First-principles data

hybrid DFT (HSE06) gives Y3Sc2SiTe5 in C2/m, monoclinic ((010)-plane biaxial strain: -0.8%) a calculated band gap of 0.00 eV. DFT (PBEsol) gives W2NiAg in Pmm2 (at 4 GPa) a volume of 14.3 Å³ per atom. When unstrained NiO (Fm-3m) is measured, the volume is 9.08 Å³/atom (diffraction). DFT (PBEsol) predicts that NiO in Fm-3m, cubic ((001)-plane biaxial strain: -0.8%) (remark: not the ground state; doubtful) has a volume of 8.6 Å³ per atom. DFT (r2SCAN) gives Sc4In3N7 in I4/mmm, tetragonal (I4/mmm ordering, 19% unlike pairs) an energy relative to the I4mm order of -15.10 meV/atom.